PBEsol gives CrInO4 in P-3m1 a mean electron effective mass of 2.96 electron masses.

WC predicts that ScSbS in P4/nmm (+4.5% uniaxial strain along [001]) has a density of states within about 0.2 eV of the Fermi level of 0.140 states/eV per atom.

r2SCANh predicts that Ag₂SiO₃ in P2₁2₁2₁, No. 19 (-1.6% uniaxial strain along [010]) has a theoretical smallest direct gap of 1.708 eV.

SG4 predicts that BaHgSn in P6₃/mmc, No. 194 has a formation energy of -0.65 eV per atom.

PBEsol predicts that PbSnZnSe₃ in P3m1, No. 156 (remark: doubtful: the gap is so narrow that the bands may be inverted) has a mean electron effective mass of 0.43 electron masses.

MACE-MPA-0 (machine-learned potential) predicts that Ni₂Cu₇Sn₃ in Imm2, No. 44 has a lowest optical phonon at the zone centre (negative if imaginary) of 74.99 cm⁻¹.

PBEsol gives MgPb₃TeS₂Se in P1, No. 1 (at 1 GPa) (remark: doubtful: the gap is so narrow that the bands may be inverted) a hole mass (harmonic mean over directions) of 0.219 m_e.

SevenNet-l3i5 (machine-learned potential) predicts that Rb₂ZnCl₂Br₂ in I4/mmm, No. 139 has an elastic constant C44 of 1.98 GPa, a Poisson's ratio (Hill average) of 0.344, a longitudinal speed of sound in a polycrystal of 2.520 km/s, a transverse speed of sound in a polycrystal of 1.228 km/s and an elastic Debye temperature of 129.7 K.

optB86b-vdW gives Mn₂FeCoC₄ in I4̄, No. 82 a density of states within about 0.2 eV of the Fermi level of 0.434 states/eV per atom, a spin polarisation near the Fermi level of -92.36 % and a largest spin moment on one atom of 0.711 μB.

r2SCAN+D3(BJ) predicts that AgNCO in Cmcm (at 8 GPa) has a theoretical smallest direct gap of 2.070 eV.

In the lab, unstrained CuCl (zincblende, F-43m) shows a Poisson's ratio of 0.396 (Hill average from single-crystal stiffnesses, ultrasonic pulse). r2SCAN gives CuCl in F4̄3m, No. 216 (on the lattice of CuBr) (remark: doubtful) a Poisson's ratio (Hill average) of 0.275.

PBEsol gives NaSrTiNbO6 in F-43m a volume of 12.0 Å³ per atom.

When unstrained CaF2 (Fm-3m) is measured, the volume is 13.58 Å³/atom (diffraction). r2SCAN gives cubic CaF₂ (+1% uniaxial strain along [111]) a volume of 13.5 Å³ per atom.

rev-vdW-DF2 predicts that Sc₂GeBr₂ in R3̄m, No. 166 has a formation energy of -1.52 eV per atom.

r2SCAN predicts that Au₉In₄ in P4̄3m, No. 215 (+3% biaxial strain in the (001) plane) (remark: doubtful) has a mean in-plane stress, positive in tension of 2.356 GPa.

HSE06 gives V₂CTe in P6₃/mmc, No. 194 a lowest optical phonon at the zone centre (negative if imaginary) of 65.82 cm⁻¹.

MS-PBEl gives Ti4Mn3Ru in Pmmm a density of states within about 0.2 eV of the Fermi level of 0.820 states/eV per atom, a spin polarisation near the Fermi level of -67.04 % and a largest spin moment on one atom of 1.143 μB.

PBEsol gives ordered Cd₀.₈Hg₀.₂S₀.₂Te₀.₈ in R3m, No. 160 a volume of 32.2 Å³ per atom.

PET-OMAD-S (machine-learned potential) gives Cu6Hf2TaAs6 in P-31m (+1.5% biaxial strain in the (11-20) plane) a volume of 16.5 Å³ per atom.

HSEsol+SOC gives Mg₃Zn₄Si₂ in P6̄2m, No. 189 a theoretical band gap of 0.00 eV.

PBEsol predicts that Pb₃P₂Se₆ in P3̄, No. 147 (-2% uniaxial strain along [1-100]) has a mean electron effective mass of 0.37 electron masses.

LDA predicts that Sn₄HgSeTe₄ in I4mm, No. 107 has a volume of 28.8 Å³ per atom.

r2SCAN predicts that MgCuZn₂O₄ in I4̄2m, No. 121 has a density of states within about 0.2 eV of the Fermi level of 0.606 states/eV per atom, a spin polarisation near the Fermi level of -99.91 % and a largest spin moment on one atom of 0.602 μB.

r2SCAN gives PdRu₅Ge₃ in Amm2, No. 38 a density of states within about 0.2 eV of the Fermi level of 0.833 states/eV per atom.

PET-OMAD-S (machine-learned potential) gives Hf₂Sn in I4/mcm, No. 140 a volume of 21.7 Å³ per atom.

r2SCAN+D3(BJ) gives CO₂ in R3̄c, No. 167 (remark: doubtful) a hole mass (harmonic mean over directions) of 4.600 m_e.

HSE06+D3(BJ) gives Hf₂ZrSnS₈ in C2/m, No. 12 a theoretical band gap of 1.07 eV.

PBEsol+DMFT gives Ba₃Nb₂SnO₉ in P3̄m1, No. 164 (+2% biaxial strain in the (10-10) plane, other dimensions held) a largest lasting moment of a d shell in the paramagnet of 0.430 μB, a largest instantaneous moment of a d shell of 1.509 μB and a mass enhancement of the quasiparticles of 1.455.

r2SCAN predicts that tetragonal SrCuO₂ (+0.75% uniaxial strain along [001]) has a mean transverse strain of -0.089 %.

WC predicts that Pd₃Al in Pm3̄m, No. 221 has a volume of 14.3 Å³ per atom.

WC gives CaNa2Se2 in P-3m1 (on the lattice of CaAg2Se2) a theoretical smallest direct gap of 2.667 eV.

r2SCAN predicts that W₂Mo₂CrN₅ in P3m1, No. 156 (at 15 GPa) has a lattice constant a of 2.801 Å, a lattice constant c of 27.81 Å, a density of 11.98 g/cm³, a mean distance to the nearest neighbour of 2.114 Å, a shortest distance from N to its first shell of neighbours of 2.039 Å and a longest distance from N to its first shell of neighbours of 2.190 Å.